La2ScGaO6 in P4/mmm by GGA-PBEsol -> average volume per atom 12.3 Å^3/atom
ordered Cd0.25Mg0.75Te in P-4m2 by r2SCAN+D3(BJ)-ATM -> average volume per atom 33.7 Å^3/atom
Ti2MgO4 spinel in Fd-3m, P = 5 GPa by GGA-PBEsol -> average volume per atom 10.4 Å^3/atom
Ge2N2O in Cmc21 by MACE-MPA-0 (machine-learned potential) -> average volume per atom 14.2 Å^3/atom [measured: volume 13.68 Å³/atom (diffraction)]
Mo3Ti3Ge5 in Cm by GGA-PBE -> average volume per atom 18.4 Å^3/atom
ordered Zr0.75Ti0.25O2 in C222, (100) biaxial strain, ε = -2.25% by MACE-MPA-0 (machine-learned potential) -> average volume per atom 13.9 Å^3/atom
ordered In0.5Al0.5N in P3m1 by GGA-PBE -> average volume per atom 13.3 Å^3/atom
Ga3P2As in P3m1 by GFN1-xTB (tight binding) -> average volume per atom 23.0 Å^3/atom
ordered CuIn0.5Al0.5S2 in I-4, (001) biaxial strain, ε = -1% by GGA-PBE -> average volume per atom 20.1 Å^3/atom
La3YO6 in Pm, -1% biaxial strain in the (001) plane by SevenNet-0 (machine-learned potential) -> average volume per atom 15.9 Å^3/atom
ordered Cd0.5Zn0.5O in P-4m2, (001) biaxial strain, ε = -2.4% by PET-MAD-S 1.6 (machine-learned potential) -> average volume per atom 13.7 Å^3/atom
L10 iron palladium by MACE-MPA-0 (machine-learned potential) -> average volume per atom 14.0 Å^3/atom
MoP (molybdenum phosphide) in P63/mmc, optimized from the NiAs prototype by PET-OMAD-S (machine-learned potential) -> average volume per atom 14.1 Å^3/atom [measured: MoP (P-6m2): volume 14.35 Å³/atom (diffraction)]
TiFeH2 in Cmmm, -1.6% biaxial strain in the (001) plane by CHGNet 0.3.0 (machine-learned potential) -> average volume per atom 7.3 Å^3/atom [measured: unstrained TiFeH2 (P2/m): volume 7.78 Å³/atom (diffraction)]
BaCa2PAs in P4mm by SevenNet-l3i5 (machine-learned potential) -> average volume per atom 37.2 Å^3/atom
RuZrSr2O6 in P4/mmm by LDA (remark: doubtful) -> average volume per atom 12.7 Å^3/atom